Computed values

Task: estimate the mBJ result for spinel Ge3N4 (-2.4% biaxial strain parallel to (110), zero out-of-plane strain).
Answer: onset of strong absorption (10 per μm) 5.678 eV, reflectance at 589 nm 15.18 %, refractive index at 589 nm 2.276, extinction coefficient at 589 nm 0.000, refractive index at 193 nm 2.942 and extinction coefficient at 193 nm 0.393
When unstrained Ge3N4 (Fd-3m) is measured, the refractive index is 2.4 (Brillouin scattering combined with laser ultrasonics).

Q: What does r²SCAN0 give for LaAlSe2 (lanthanum aluminum selenide) (Cm, No. 8) (under 6 GPa)?
A: The onset of strong absorption (10 per μm) is 2.356 eV, the reflectance at 589 nm is 34.68 %, the refractive index at 589 nm is 3.855, the extinction coefficient at 589 nm is 0.185, the refractive index at 193 nm is 2.893 and the extinction coefficient at 193 nm is 2.075.

Task: estimate the DFT-HSE06 result for H4MnO2F2 (C2/m, No. 12).
Answer: onset of strong absorption (10 per μm) 8.789 eV, reflectance at 589 nm 3.479 %, refractive index at 589 nm 1.459, extinction coefficient at 589 nm 0.000, refractive index at 193 nm 1.559 and extinction coefficient at 193 nm 0.021

Task: estimate the DFT-HSE06 result for SiC2N4 (Pn-3m, No. 224) (+3.6% biaxial strain parallel to (111), zero out-of-plane strain).
Answer: onset of strong absorption (10 per μm) 5.636 eV, reflectance at 589 nm 5.276 %, refractive index at 589 nm 1.596, extinction coefficient at 589 nm 0.000, refractive index at 193 nm 1.791 and extinction coefficient at 193 nm 1.345